Calculated properties

| Compound | Symmetry | System | Method | Remark | Result | observed |
|---|---|---|---|---|---|---|
| α-cristobalite SiO2 | P41212 | -1% uniaxial strain along [110] | HSE06@PBE | - | computed band-gap energy 7.35 eV | unstrained SiO2 (phase not stated): band gap 9.0 eV (indirect) |
| Hf3S4Se2 | P-3m1, trigonal | - | PBE+D3(BJ) | - | Hill shear modulus 26.78 GPa; isotropic Young's modulus in the Voigt–Reuss–Hill (VRH) scheme 64.74 GPa; C11 128.2 GPa; C12 22.00 GPa; C13 9.01 GPa; C33 43.97 GPa | - |
| Al2LuLaO6 | I-42m, tetragonal | - | SevenNet-l3i5 (machine-learned potential) | without LO-TO splitting | highest optical phonon frequency at Γ 726 cm⁻¹ | - |
| TaVO5 | Cmcm | at 4 GPa | r²SCAN | - | volume 15.0 Å3/atom | TaVO5 (Pnma) at ambient pressure: volume 16.19 Å³/atom (diffraction) |